First-principles data

Q: What does LDA give for CsZn₄BiAs₂ in P4/mmm (2 GPa)?
A: The volume is 22.5 Å^3/atom.

Q: What does PET-OMAD-S (machine-learned potential) give for ScNi in Pm-3m?
A: The volume is 15.2 Å^3/atom.
In the lab, it shows a volume of 15.94 Å³/atom (diffraction).

Task: estimate the TPSS result for TiCr₂SiC₄ in P3m1.
Answer: volume 11.0 Å^3/atom

Q: What does PET-OMAD-S (machine-learned potential) give for CdHg2SeTe2 in I-4m2?
A: The volume is 32.5 Å^3/atom.

Q: What does PBEsol give for Ag₂CdGeS₂Se₂ in Fmm2?
A: The volume is 23.9 Å^3/atom.

Q: What does PBEsol give for In₄GaAlP₆ in P3m1?
A: The volume is 23.6 Å^3/atom.

Q: What does r2SCAN-L give for LiAg₂Ge in Fm-3m?
A: The volume is 16.5 Å^3/atom.
When it is measured, the volume is 15.82 Å³/atom (diffraction).

Task: estimate the r2SCAN result for Li₄Cl₃Br in Pm-3m.
Answer: volume 17.7 Å^3/atom

Q: What does r2SCAN-L give for TiTa₃N₄ in P-6m2?
A: The volume is 10.7 Å^3/atom.

Task: estimate the r2SCAN result for Cs₂CaCl₄ in I4/mmm.
Answer: volume 35.8 Å^3/atom

Task: estimate the PBEsol result for HgZn8 in I4/mmm.
Answer: volume 15.1 Å^3/atom

Task: estimate the AM05 result for Co₂HfSi₂ in I4/mmm.
Answer: volume 12.9 Å^3/atom

Task: estimate the rVV10 result for PbSb₂S₄ in R-3m.
Answer: volume 25.7 Å^3/atom

Q: What does LDA give for VW₃CN₃ in P3m1?
A: The volume is 9.6 Å^3/atom.

Task: estimate the WC result for GaAl3N4 in Pm.
Answer: volume 10.8 Å^3/atom

Task: estimate the r2SCAN result for SrCd₄Se₂S₃ in Immm.
Answer: volume 22.8 Å^3/atom

Q: What does MACE-MPA-0 (machine-learned potential) give for LaAuPdGe₂ in I-4m2?
A: The volume is 20.5 Å^3/atom.

Task: estimate the BLYP result for Cs₂AgRhF₆ in Fm-3m.
Answer: volume 19.0 Å^3/atom

Q: What does HSE06 give for CuBiZrS₄ in Imma?
A: The volume is 22.6 Å^3/atom.

Task: estimate the LDA+U result for BeZn₂Te₃ in P3m1 (1 GPa).
Answer: volume 24.8 Å^3/atom

Task: estimate the PBEsol result for SrSnHgO₂Br₂ in Cm.
Answer: volume 22.3 Å^3/atom

Q: What does PET-OMat-S (machine-learned potential) give for Ba₂OS in R-3m?
A: The volume is 27.4 Å^3/atom.

Task: estimate the PET-OMAD-S (machine-learned potential) result for HfNbC in R3m.
Answer: volume 14.9 Å^3/atom

Q: What does r2SCAN give for In₇N₂P₄As in R3m?
A: The volume is 23.0 Å^3/atom.